Simulation summary

Q: What does MACE-MPA-0 (machine-learned potential) give for wurtzite GaAs?
A: The B0 is 66 GPa.
Measurements on GaAs (zincblende, F-43m) find a bulk modulus of 75.5 GPa (300 K).

Q: What does PBE+U give for RbMn3NbO9 in Pmn21?
A: The largest on-site spin moment is 3.390 Bohr magnetons.

Task: estimate the DFT (PBEsol) result for WMoCo6 intermetallic in P-6m2, no. 187 (at a pressure of 10 GPa).
Answer: total magnetic moment per atom 0.15 μB per atom

Task: estimate the rSCAN result for ZrN (zirconium nitride) in P6_3/mmc, no. 194 (remark: doubtful).
Answer: avg. Fermi velocity vF 4.667 10⁵ m/s

Task: estimate the MACE-MPA-0 (machine-learned potential) result for BaTiO3 (barium titanium oxide) in Amm2, no. 38 (+1.2% equibiaxial strain in (001)).
Answer: average volume per atom 13.7 Å³ per atom
When unstrained BaTiO3 (Amm2) is measured, the volume is 12.87 Å³/atom (diffraction).

Q: What does PET-MAD-S 1.6 (machine-learned potential) give for Si2GeSn in P-4m2, no. 115 (-1% equibiaxial strain in (001))?
A: The lowest Γ-point phonon frequency excluding acoustic modes (imaginary reported as negative) is 84.72 cm-1.

Q: What does GFN1-xTB (tight binding) give for Co3IrSi4 in R3?
A: The average volume per atom is 12.4 Å³ per atom.

Q: What does PBE+D3(BJ) give for ZrSSe in P3m1, no. 156?
A: The elastic modulus C33 is 47.59 GPa and the elastic modulus C44 is 13.39 GPa.

Task: estimate the WC result for CoPtSi2 (cobalt platinum silicide) in Pm, no. 6.
Answer: density of states N(E) averaged over approximately EF ± 0.4 eV 0.251 states/eV per atom

Q: What does GFN1-xTB (tight binding) give for In2GaAlN4 in Fmm2?
A: The average volume per atom is 14.7 Å³ per atom.

Task: estimate the DFT (PBE) result for RbCsFCl in P4mm, no. 99 (uniaxial strain ε = +0.5% along [110]) (remark: without LO-TO splitting).
Answer: highest Γ-point phonon frequency 171 cm-1

Task: estimate the DFT (PBE) result for TaTiN (tantalum titanium nitride) in P4/nmm, no. 129 (+1% equibiaxial strain in (100)).
Answer: density of states N(E) averaged over approximately EF ± 0.2 eV 0.969 states/eV per atom